DFT results

Calculations on the (100) face of GaAl2N2As [I-4m2] (8.4 Å film) with DFT-LDA yield an electron work function of 3.95 eV.
Calculations on the (110) face of fcc Ac (9.8 Å film) with DFT-LDA yield an electron work function of 2.94 eV.
Calculations on the (110) face of Mn-Fe-Pt-Co compound MnFePtCo [P4mm] (8.2 Å film) with GGA-PBE yield an electron work function of 4.74 eV.
Calculations on the (10-10) face of niobium chromium germanide NbCrGe [P-62m] (11.6 Å film) with GGA-PBEsol (remark: doubtful) yield an electron work function of 4.41 eV.
Experimentally, C (graphene, P63/mmc) has a work function of 4.5 eV (monolayer, UPS). With GGA-PBEsol, we obtain for a 2D form of hexagonal graphite (C) (1 layer) (remark: doubtful) an electron work function of 4.34 eV.
Experimentally, the (111) surface of Au (Fm-3m) has a work function of 5.3 eV (single crystal, (111) face). With rSCAN, we obtain for the (111) surface of Au [Fm-3m] (4.7 Å film) an electron work function of 5.49 eV.
With GGA-PBE, we obtain for a film, in (111) orientation, of Au-Ga compound AuGa2 (about 7 Å thick, with In for the outermost Ga) an electron work function of 3.79 eV.
With GGA-PBE, we obtain for a (110) film of Co (about 8 Å thick, with Ir for the outermost Co) an electron work function of 5.13 eV.
Calculations on the (11-20) surface of CoPdNi [P3m1] (5.2 Å film) with GGA-PBEsol yield an electron work function of 4.63 eV.
Calculations on the (11-20) face of Li-Al compound Li5Al4 [P-3m1] (8.9 Å film) with r²SCAN yield an electron work function of 3.98 eV.
With GGA-PBEsol, we obtain for the (11-20) surface of NiFe [P-6m2] (8.6 Å film) an electron work function of 4.41 eV.
With GGA-PBEsol, we obtain for the (100) face of Ag-Cu-Ni-Sn compound AgCuNiSn [Pmn21] (6.5 Å film) an electron work function of 4.62 eV.
Calculations on a 2D form of 3R-Ta2CS2 [R-3m] (2 layers) with PBE+D3(BJ) yield an electron work function of 5.34 eV.
Calculations on the (100) face of calcium palladium germanide CaPd2Ge2 [I4/mmm] (8.7 Å film) with GGA-PBE yield an electron work function of 4.04 eV.
Calculations on the (001) surface of RhCo [C2/m] (11.8 Å film) with r²SCAN yield an electron work function of 4.66 eV.
With GGA-PBEsol, we obtain for a film, in (110) orientation, of Fe-Rh compound FeRh (about 10 Å thick, with Al for the outermost Fe) an electron work function of 4.87 eV.